Computed values

With PBE, we obtain for a neutral Ba vacancy (site 3 of 3) in Ba4Nb2O9 (P63/m) (30-atom cell) a total magnetic moment per cell of 2 μ_B and a maximum local spin moment of 0.227 μ_B.

With PBEsol, we obtain for a (100)-oriented slab of PbSnBa2O6 (about 9 Å thick) an electron affinity (EA) of 5.44 eV.

With PBE, we obtain for Al3CrO6 (R3) a lattice parameter a of 4.867 Å and a c of 13.25 Å.

Calculations on the (11-20) facet of Hf4N3 (R3m) (8.0 Å film) with PBE yield a vacuum work function of 3.54 eV.

Calculations on a neutral Ta vacancy (site 3 of 4) in Ta3CN2 (Pmm2) (24-atom cell, from the pure elements) with r²SCAN yield a formation enthalpy of 6.22 eV.

With PBEsol, we obtain for the (11-20) facet of InAgSTe (R3m) (5.9 Å film) a mean nearest-neighbour (NN) spacing of 2.616 Å, a vertical distance between the film's topmost and bottommost nuclei of 3.938 Å and a shortest interatomic contact of 2.519 Å.

With PBEsol+D3(BJ), we obtain for the (11-20) facet of Al2GaIn2As5 (R3m) (8.3 Å film) an electron affinity (EA) of 3.94 eV.

With PBE, we obtain for CoFe5 (Cmmm) a D(E) averaged from about 0.2 eV below to about 0.2 eV above E_F of 0.903 states/eV per atom, a spin polarization P close to the Fermi level of 17.30 % and a maximum local spin moment of 2.503 μ_B.

With SevenNet-0 (machine-learned potential), we obtain for Ga2Al6P7Sb (Cm) a Voigt–Reuss–Hill shear modulus of 31.58 GPa, a VRH Young's modulus of 83.53 GPa, a highest Gamma-point phonon wavenumber of the calculated cell of 431.1 cm-1, an E_mix (ref. Ga8P7Sb and Al8P7Sb, both Cm) of -1.741 meV atom⁻¹, a ν (Hill average) of 0.322 and a Vickers hardness (empirical model) of 4.769 GPa.

Calculations on Cu2Co (Fm-3m) with PBE yield a lowest optical-branch frequency at the BZ center (negative for an imaginary mode) of 165.3 cm-1.

Calculations on a neutral vacancy on the Ba sublattice (V_Ba) in TiZrBa2O6 (Fm-3m) (40-atom cell) with HSEsol (remark: doubtful: the moment doesn't fit the electron count, so bands are partly filled on this k-mesh) yield a calculated largest eigenvalue gap in the neighborhood of the Fermi level of 3.734 eV, a calculated HOMO-LUMO energy gap ΔE_HL of 0.000 eV, a total magnetic moment per cell of 1 μ_B and a maximum local spin moment of 0.056 μ_B. Experiment gives undoped TiZrBa2O6 (alloy, Pm-3m) a band gap of 3.3 eV (diffuse reflectance).

Calculations on TaNbO5 (P2/m) with PBEsol yield an enthalpy of formation of -2.71 eV atom⁻¹.

With revPBE, we obtain for the (001) facet of thallium iodide (Fm-3m) (14.2 Å film) a surface formation energy of 0.02 J/m^2.

Calculations on a sheet of 1T-HfS2 (P-3m1) (4 layers) with optB88-vdW yield a calculated E_g of 1.12 eV. Measurements on bulk HfS2 (P-3m1) find a band gap of 2.02 eV (300 K, transmittance and thermoreflectance).

Calculations on the (001) facet of rock-salt silver chloride (11.2 Å film) with PBE+D3 (remark: doubtful: it includes the strain energy of another functional's geometry) yield a surface formation energy of 0.37 J/m^2.

With PET-OMat-S (machine-learned potential), we obtain for Se at the Te position (Se_Te) in chalcopyrite copper gallium telluride (I-42d) (1 in 16) a ΔE_sub of -0.26 eV.

With PBE+D3(BJ), we obtain for HfSnS2Se2 (Pm) an average interlayer distance d of 5.966 Å.

Calculations on the (001) facet of B20 manganese monosilicide (6.8 Å film) with LDA yield a total magnetic moment per atom of 0.92 μ_B/atom.

Calculations on the (110) facet of CaSrPBr (P4/mmm) (6.1 Å film) with HSE06 yield a calculated E_g of 1.73 eV.

With r²SCAN, we obtain for SnSi4GeC6 (Cm) a directionally averaged hole effective mass (harmonic mean) of 0.480 mₑ and an E_mix (ref. SnSi5C6 and SnGe5C6, both Cm) of 9.337 meV atom⁻¹.

With PBE, we obtain for AlGaS3 (C2/m) a lowest optical-branch frequency at the BZ center (negative for an imaginary mode) of -52.97 cm-1.

With r²SCAN, we obtain for the (111) facet of L12 Pt3Mn (Pm-3m) (8.9 Å film) (remark: doubtful: it includes the strain energy of another functional's geometry) a surface formation energy of 1.74 J/m^2.

Calculations on the (110) surface of zinc-blende CdTe (F-43m) (9.3 Å film) with revPBE (remark: doubtful: it includes the strain energy of another functional's geometry) yield a surface formation energy of 0.11 J/m^2.

Calculations on a neutral vacancy on the Ti sublattice (V_Ti) in MnTiSr2O6 (Fm-3m) (40-atom cell) with PBEsol (remark: not the ground state) yield a total magnetic moment per cell of 7.999 μ_B and a maximum local spin moment of 2.413 μ_B.

Calculations on a substitutional Cu atom (Cu_Ni) in fcc nickel (1 in 27) with PBE yield a ΔE_sub of 0.18 eV.

Calculations on Nb at the W position (Nb_W) (next to 3 S and 3 Se) in W2S3Se (P-3m1) (8.33% Nb) with PBE+D3(BJ) yield a calculated largest eigenvalue gap in the neighborhood of the Fermi level of 0.532 eV and a calculated HOMO-LUMO energy gap ΔE_HL of 0.000 eV.

With PBEsol, we obtain for a neutral vacancy on the Si sublattice (V_Si) in CsCl-type SiRu (32-atom cell, Ru-rich) a formation enthalpy of 0.16 eV.

With PBE, we obtain for the (100) facet of CoFeN (Pmn21) (7.0 Å film) a calculated E_g of 0.00 eV.

With revTPSS, we obtain for the (110) facet of KCsSe (F-43m) (11.3 Å film) a valence band maximum below the vacuum level of 3.25 eV.

With PBE, we obtain for the (001) facet of rock-salt zinc oxide (Fm-3m) (13.0 Å film) an electron affinity (EA) of 4.52 eV. In experiments on ZnO (P63mc), the electron affinity is 4.3 eV (quoted as conduction band energy).

With vdW-DF-C09, we obtain for the (111) facet of cuprite-type silver oxide (Pn-3m) (5.4 Å film) a valence band maximum below the vacuum level of 5.31 eV.

With PBE, we obtain for YCoNi4 (Cmmm) (remark: doubtful: it includes the strain energy of another functional's geometry) an enthalpy of formation of -0.26 eV atom⁻¹.